First-principles data

MACE-MPA-0 (machine-learned potential) run on CrTi3C2N2 (space group P3m1) finished: enthalpy of formation = -0.73 eV/atom
HSE run on strontium tin oxide (Sr2SnO4) (space group P42/ncm), +3.6% equibiaxial strain in (001), other strain components zero finished: calculated band gap E_g = 3.93 eV; vs expt.: unstrained Sr2SnO4 (Cmce): optical gap = 4.6 eV (roughly, at an unstated temperature, by optical absorption)
LDA (VWN) run on RbPrSe2 (space group R-3m) finished: average Fermi velocity = 0.260 10⁵ m/s, spin polarization P close to the Fermi level = 100 %, largest atomic spin magnetic moment = 2.039 Bohr magnetons
GGA-PBEsol run on Pb5Si10C (space group P3m1), keeping the Sn5Si10C lattice finished: electronic density of states near the Fermi level (within about 0.4 eV) = 0.306 states/eV per atom